Simulation summary

At the rVV10 level, CoPd4Zn (P4/mmm, no. 123) (remark: doubtful) shows a magnetocrystalline anisotropy energy E_MCA (positive favors an easy axis) of -0.043 meV per atom. According to DFT (r2SCAN), Cu2Au3Sb (Cmmm, no. 65) has a V/N of 16.9 A^3/atom. At the DFT-PBEsol level, CGeSi3 (C2/m, no. 12) shows a shortest Ge–neighbor distance in the first coordination shell of 2.078 Å and a longest Ge–X distance (X = first-shell neighbor) of 2.078 Å. At the DFT-PBEsol level, Li2MgBr4 (Cmmm, no. 65) (+1.6% uniaxial deformation along [010]) shows a calculated Eg^dir of 4.516 eV. At the DFT (r2SCAN) level, VTi2Si3C6 (P3m1) (-2% uniaxial strain along [11-20]) shows a mean transverse strain ε_trans of 0.464 %. According to r2SCANh, MgZn3S2Te2 (R3m, no. 160) (fixed CdZn3S2Te2 cell) has a calculated Eg^dir of 1.479 eV. At the LAK level, V2Ni7 (C2/m, no. 12) shows a DOS near EF (about ±0.2 eV) of 0.878 states/eV per atom. According to DFT (r2SCAN), MgHg2S3 (Cm, no. 8) (Imm2 ordered phase) has a V/N of 24.9 A^3/atom. At the DFT (r2SCAN) level, BaCaIn2Bi4 (Imma, no. 74) shows a formation energy of -0.48 eV atom⁻¹. At the GLLB-SC level, cubic KTO (remark: doubtful) shows a reciprocal of the direction-averaged inverse hole effective mass of 1.715 m_0. At the DFT-PBEsol level, MgSe (I-43m) shows a V/N of 33.0 A^3/atom. According to hybrid DFT (HSE06), HfPdSb (P-62m, no. 189) has a calculated band gap of 0.00 eV. At the PBEsol+D3(BJ) level, Rb3AgNa2Li2Te4 (Fmm2, no. 42) (remark: doubtful: it includes the strain energy of another functional's geometry) shows a formation energy of -0.82 eV atom⁻¹. At the DFT (r2SCAN) level, CeVO4 (I41/a) shows a largest atomic spin magnetic moment of 0.818 μB. According to DFT (LDA), C22H18O2 (P-1) (at 2 GPa) (remark: doubtful) has a conduction-band effective mass of 4.65 m_0. According to WC, Y4GeBiSe2 (Imma) has a calculated band gap of 0.00 eV. At the hybrid DFT (HSE06) level, SrMnBi2 (I-4m2) (at 1.5 GPa) shows a largest atomic spin magnetic moment of 4.297 μB. As measured, SrMnBi2 (I4/mmm) at ambient pressure has an ordered moment of 3.75 μB (single crystal, for Mn, 10 K, single-crystal neutron diffraction). At the WC level, HfZrSi4C6 (Cm, no. 8) ((001) biaxial strain, ε = +2%) shows a calculated Eg^dir of 0.442 eV. At the SCAN+rVV10 level, silver thiogallate (P3m1, no. 156) (+3% [11-20] uniaxial strain, lateral dimensions fixed) (remark: doubtful: the cells may differ in a second way, such as a distortion that only some of them made, so their differences needn't come from the stated change) shows a conduction-band effective mass of 0.43 m_0. According to MS-PBEl, Hf5Zn (P4/mmm, no. 123) has a DOS near EF (about ±0.2 eV) of 1.145 states/eV per atom. At the BLYP level, W3MoN4 (Fmm2, no. 42) (remark: doubtful: it includes the strain energy of another functional's geometry) shows a formation energy of -0.28 eV atom⁻¹. At the PBEsol+SOC level, FeCuSbAsS6 (R3, no. 146) shows a DOS near EF (about ±0.2 eV) of 0.509 states/eV per atom, a largest atomic spin magnetic moment of 0.310 μB and a maximum absolute local orbital moment of 0.011 μB. At the GLLB-SC level, CsHgCoH6 (P312, no. 149) (external pressure of 3 GPa) shows a conduction-band effective mass of 0.91 m_0. At the MACE-MPA-0 (machine-learned potential) level, Cu2CaGeTe4 (Aem2) shows a Hill shear modulus of 13.95 GPa, an E_VRH of 35.97 GPa, a highest zone-center phonon frequency of the computed cell of 209.4 cm⁻¹, a ΔE relative to the I-42m configuration of 17.25 meV per atom, an isotropic Poisson ratio (VRH) of 0.290 and a speed of sound (longitudinal, polycrystalline) of 2.990 km s⁻¹.